{"compound": "rhombohedral Pb4SSe2Te", "space_group": "R3m", "method": "DFT (LDA)", "E_form [eV/atom]": -0.52}
{"compound": "rhombohedral TiMnO3", "space_group": "R3c", "system": "-0.8% isotropic strain within the (0001) plane", "expt.": "unstrained TiMnO3 (R-3): volume 10.89 Å³/atom (diffraction)", "method": "DFT (r2SCAN)", "V/N [Å^3/atom]": 10.6}
{"compound": "orthorhombic La2SbS", "space_group": "Imma", "system": "constrained to the La2SbSe lattice", "method": "DFT (r2SCAN)", "electronic DOS in a window of about ±0.4 eV centered on the Fermi energy [states/eV per atom]": 0.443}
{"compound": "scheelite-type SrZnF4", "system": "+0.5% isotropic strain within the (100) plane", "expt.": "unstrained SrZnF4 (I41/a): volume 14.42 Å³/atom (diffraction)", "method": "DFT (PBEsol)", "V/N [Å^3/atom]": 14.4}
{"compound": "tetragonal GdScSn", "space_group": "I4/mmm", "method": "rMS-RPBEl", "remark": "doubtful: it includes the strain energy of another functional's geometry", "E_form [eV/atom]": -0.70}
{"compound": "trigonal Cu6Hf2TaAs6", "space_group": "P-31m", "method": "WC", "electronic DOS in a window of about ±0.4 eV centered on the Fermi energy [states/eV per atom]": 0.355}
{"compound": "triclinic HfNb3In2", "space_group": "P1", "system": "-3% isotropic strain within the (001) plane", "method": "hybrid DFT (HSE06)", "calculated band gap Eg [eV]": 0.00}
{"compound": "C4H12Si", "space_group": "Pnma", "system": "at 4 GPa", "method": "r2SCAN+D3(BJ)", "average electron effective mass [m_e]": 0.60}